DFT results

formula  space group  case  method  remark  result  experiment
LaMoCuAl5  C2  -  PBEsol  -  mean density of states in a window of roughly ±0.4 eV centred on EF 0.515 states/eV per atom  -
Mg4Pt2PdAu  R-3m  V_Mg (q = 0) defect (14-fold site), 32-atom cell  r2SCAN  -  mean density of states in a window of roughly ±0.4 eV centred on EF 0.332 states/eV per atom  -
UCuPO  P4/nmm  Mn_Cu defect, 1 in 8  PBEsol  -  mean density of states in a window of roughly ±0.4 eV centred on EF 1.280 states/eV per atom; spin polarisation near the Fermi level 68.14 %; total spin magnetic moment of the cell 16.67 μB; maximum spin magnetic moment on a single atom 1.488 μB  -
monoclinic Pt3Si  -  Ni_Pt defect (site 1 of 3), 1 in 24  HSE06  -  mean density of states in a window of roughly ±0.4 eV centred on EF 0.209 states/eV per atom  -
Hf3VSe6Te2  Pm  -  rVV10  -  bulk modulus K 34 GPa  -
ZnBi2F8  C2/m  -  HISS  -  calculated minimum direct band gap 6.920 eV; hole effective mass (harmonic mean over directions) 1.504 m_0  -
TiW3  Immm  (010) surface, 8.9 Å film  PBEsol  -  γ_surf 3.15 J m⁻²  -
CoAl3  P63/mmc  -  r2SCAN  -  mean density of states in a window of roughly ±0.4 eV centred on EF 0.200 states/eV per atom  -
ilmenite-type lithium metaniobate  R-3  Sn_Li defect, 1 in 8  PBEsol  -  substitution energy E_sub 4.09 eV  -
Y5PdTe4  I4/m  (110) surface, 13.4 Å film  TASK  -  calculated electronic band gap 0.00 eV  -
PtCu5  P2/m  -  r2SCAN  -  shortest interatomic distance 2.494 Å  -
NiAl3 (nickel trialuminide)  Pnma  (001) face, 9.6 Å film  r2SCAN  -  mean density of states in a window of roughly ±0.2 eV centred on EF 0.310 states/eV per atom  -
Ba2ScBiO2Te3  Cm  -  r2SCAN  -  formation enthalpy -2.00 eV atom⁻¹  -
Hf2Ti4PdSb  Pm  -  r2SCAN  -  mean density of states in a window of roughly ±0.4 eV centred on EF 1.017 states/eV per atom; arithmetic mean of the Voigt and Reuss shear moduli 61.37 GPa; polycrystalline Young's modulus (Hill) 158.9 GPa; Ti6PdSb–Hf6PdSb mixing energy (Pm-3 endmembers as reference) 20.35 meV per atom; isotropic Poisson ratio (VRH) 0.295; isotropic aggregate VP 4.865 km/s  -
GaB4AsP3Sb  P1  -  HSE06  -  mean atomic volume 14.6 Å³ per atom  -
CaMg6Y2  P-31m  -  LDA  -  mean density of states in a window of roughly ±0.4 eV centred on EF 0.903 states/eV per atom  -
Hf2IrAl8  P4/mmm  O_i (q = 0) defect, 33-atom cell  r2SCAN  -  maximum host-atom displacement 0.205 Å  -
BaSrUNiO6  F-43m  -  r2SCAN  -  mean atomic volume 14.1 Å³ per atom  -
Ba2Ge2As3P  C2  -  MACE-MPA-0 (machine-learned potential)  -  formation enthalpy -0.57 eV atom⁻¹  -
Sr6SiSn2  P-62m  (10-10) surface, 7.5 Å film  r2SCAN+D3(BJ)+SOC  doubtful: it includes the strain energy of another functional's geometry  γ_surf 0.74 J m⁻²  -
RbKMgCl4  I4mm  Cd_Mg defect, 1 in 5  DD-RSH-CAM  -  calculated largest eigenvalue gap in the neighborhood of the Fermi level 8.161 eV; calculated E_gap (HOMO-LUMO) 8.161 eV  -
Cr  Pm-3n  (001) surface, 8.4 Å film  vdW-DF3-opt2  -  mean density of states in a window of roughly ±0.2 eV centred on EF 1.333 states/eV per atom  -
ordered K2SiAs1.5P0.5  Cm  -  r2SCAN  -  calculated electronic band gap 1.37 eV  -
Nb2AuC  P63/mmc  N_C defect, 1 in 8  r2SCAN-L  -  mean density of states in a window of roughly ±0.4 eV centred on EF 0.540 states/eV per atom  -
Hf2Nb2CN3  P4/mmm  V_C (q = 0) defect, 32-atom cell, from the pure elements  r2SCAN+rVV10+SOC  doubtful  energy of formation 0.53 eV  -
Ca2Ga2O5  Ima2  C_O defect (4-fold site), 1 in 20  r2SCAN  doubtful: two programs disagree under PBEsol  maximum spin magnetic moment on a single atom 1.103 μB  -
GdOs2  P63/mmc  -  PBEsol  -  lattice parameter along the a axis 5.257 Å; lattice parameter c 8.867 Å  a = 5.319, c = 8.838 Å (diffraction)
Pt7Ni2  P-31m  (11-20) face, 4.7 Å film  r2SCAN  -  mean density of states in a window of roughly ±0.2 eV centred on EF 1.039 states/eV per atom; spin polarisation near the Fermi level -11.72 %; maximum spin magnetic moment on a single atom 1.070 μB  -
Ge11Si  C2  As_Si defect, 1 in 4  PBEsol  -  calculated E_gap (HOMO-LUMO) 0.000 eV  -
kesterite-type copper zinc tin sulphide  -  Fe_Zn defect, 1 in 4  PBEsol  -  substitution energy E_sub 1.13 eV  -
ordered AlAs0.75Sb0.25  P3m1  Li_i (q = 0) defect, 64-atom cell, from the pure elements  r2SCAN+D3(BJ)-ATM  -  energy of formation 0.58 eV  -
ScV2Ga4  I4/mmm  (101) surface, 8.0 Å film  WC  doubtful: it includes the strain energy of another functional's geometry  γ_surf 1.71 J m⁻²  -